monoclinic Rb4Si2GeCS2 (space group Cm), +0.8% uniaxial strain along [100] by GLLB-SC (remark: doubtful) => hole effective mass (harmonic mean over directions) 2.075 mₑ
HfZr2TiO8 (space group I-42m), -3% uniaxial strain along [100] by GGA-PBEsol => hole effective mass (harmonic mean over directions) 1.571 mₑ, E_strain 10.84 meV/atom, uniaxial tensile stress (negative in compression) -10.37 GPa
trigonal TiSiC2 (space group P3m1) by GGA-PBE => hole effective mass (harmonic mean over directions) 0.397 mₑ, polycrystalline shear modulus in the Voigt-Reuss-Hill approximation 80.49 GPa, E_Hill 209.4 GPa, elastic tensor component C11 332.5 GPa, elastic tensor component C12 114.2 GPa
rhombohedral cadmium metastannate, -1.5% biaxial strain in the (0001) plane, other dimensions held by PBEsol+D3 (remark: doubtful) => hole effective mass (harmonic mean over directions) 2.529 mₑ
monoclinic Si (silicon) (space group C2/m), +2.4% uniaxial strain along [100] by GGA-PBEsol (remark: doubtful: the gap is so narrow that the bands may be inverted) => hole effective mass (harmonic mean over directions) 0.238 mₑ; vs experiment: unstrained Si (Fd-3m): hole mass = 0.5 m_e (single effective mass)
ZrTiO4 (space group P-4m2), at 2 GPa by GGA-PBEsol (remark: doubtful) => hole effective mass (harmonic mean over directions) 1.188 mₑ
hexagonal AlYLa2O6 (space group P-6m2), on the lattice of La2ScAlO6 by GGA-PBE (remark: doubtful) => hole effective mass (harmonic mean over directions) 2.259 mₑ
monoclinic Zn5Mg3O8 (space group Pm), -1% uniaxial strain along [001] by GGA-PBEsol => hole effective mass (harmonic mean over directions) 0.814 mₑ, E_strain 0.430 meV/atom, uniaxial tensile stress (negative in compression) -1.103 GPa
trigonal Ga4TeSe2S (space group P3m1) by PBE+D3(BJ) => hole effective mass (harmonic mean over directions) 0.283 mₑ
SnSiO4 (space group Cmmm), +6.75% shear strain between [001] and [010] by r2SCAN+D3(BJ) => hole effective mass (harmonic mean over directions) 1.351 mₑ, E_strain 12.12 meV/atom, shearing stress 5.880 GPa
tetragonal LaCsO2 (space group P4mm) by DFT-LDA (remark: doubtful) => hole effective mass (harmonic mean over directions) 1.624 mₑ
orthorhombic Cu2CsI3 (space group Cmcm) by GGA-PBEsol => hole effective mass (harmonic mean over directions) 0.886 mₑ
monoclinic AlScYN3 (space group C2/c) by GGA-PBEsol => hole effective mass (harmonic mean over directions) 0.376 mₑ, ΔE relative to the Imm2 configuration 7.126 meV/atom
tetragonal CuBiSeO (space group P4/nmm), -3% biaxial strain in the (110) plane by DFT-LDA (remark: doubtful: the gap is so narrow that the bands may be inverted) => hole effective mass (harmonic mean over directions) 0.413 mₑ; vs experiment: unstrained CuBiSeO (P4/nmm): hole mass = 0.6 m_e (powder)
orthorhombic magnesium germanium nitride by r2SCAN+rVV10 => hole effective mass (harmonic mean over directions) 0.602 mₑ
β-silicon nitride (space group P6_3/m), +2.4% uniaxial strain along [1-100], other dimensions held by GFN1-xTB (tight binding) => hole effective mass (harmonic mean over directions) 1.761 mₑ, E_strain 6.439 meV/atom, uniaxial tensile stress (negative in compression) 7.510 GPa
cubic double perovskite TaBiBa2O6, +2% uniaxial strain along [111] by GGA-PBE => hole effective mass (harmonic mean over directions) 0.380 mₑ, E_strain 1.718 meV/atom, uniaxial tensile stress (negative in compression) 1.554 GPa
cubic C (carbon) (space group Fd-3m), -1.5% biaxial strain in the (001) plane, other dimensions held by GGA-PBE => hole effective mass (harmonic mean over directions) 0.339 mₑ, E_strain 9.971 meV/atom, average in-plane normal stress (+ tensile, − compressive) -18.77 GPa; vs experiment: C (diamond, Fd-3m): hole mass = 1.1 m_e (single crystal, effective mass from Hall data, natural p-type, Hall measurements)
TiSnS4 (space group P3m1), -1.5% uniaxial strain along [11-20] by vdW-DF-C09 (remark: doubtful: the gap is so narrow that the bands may be inverted) => hole effective mass (harmonic mean over directions) 0.210 mₑ
rhombohedral SnBi2ZnO6 (space group R3) by GGA-PBE => hole effective mass (harmonic mean over directions) 2.340 mₑ
tetragonal BiSr2AsO6 (space group I4/m) by GGA-PBE => hole effective mass (harmonic mean over directions) 1.003 mₑ
monoclinic HfZrO4 (HZO) (space group Pc), -0.8% biaxial strain in the (001) plane by GGA-PBEsol => hole effective mass (harmonic mean over directions) 1.947 mₑ, E_strain 2.039 meV/atom, average in-plane normal stress (+ tensile, − compressive) -3.361 GPa
YSc2In3N6 (space group Cm) by DFT-LDA => hole effective mass (harmonic mean over directions) 0.560 mₑ
orthorhombic Zr2GeSiO8 (space group Imm2) by revTPSS => hole effective mass (harmonic mean over directions) 1.728 mₑ
NaYbS2 (space group R-3m), on the lattice of NaYbSe2 by GGA-PBE (remark: doubtful) => hole effective mass (harmonic mean over directions) 0.548 mₑ
monoclinic NaKH2Te2 (space group Pm), +3.6% uniaxial strain along [010] by PBE+D3 => hole effective mass (harmonic mean over directions) 0.643 mₑ
monoclinic Ga2Sc8AlYN12 (space group C2/m) by r²SCAN => hole effective mass (harmonic mean over directions) 0.356 mₑ
rhombohedral LiHTaNbO6 (space group R3) by GGA-PBE => hole effective mass (harmonic mean over directions) 2.037 mₑ
BaSrTi2O6 (space group P4/mmm), at 12 GPa by DFT-LDA (remark: doubtful) => hole effective mass (harmonic mean over directions) 1.051 mₑ
tetragonal MgTiO3 (magnesium titanate) (space group I4/mcm) by DFT-LDA (remark: doubtful) => hole effective mass (harmonic mean over directions) 0.622 mₑ
orthorhombic Mg4H7F (space group Amm2) by DFT-LDA => hole effective mass (harmonic mean over directions) 1.256 mₑ
hexagonal Ge3Si3N8 (space group P-6), +3.6% biaxial strain in the (0001) plane by GGA-PBE (remark: doubtful) => hole effective mass (harmonic mean over directions) 1.861 mₑ, E_strain 40.32 meV/atom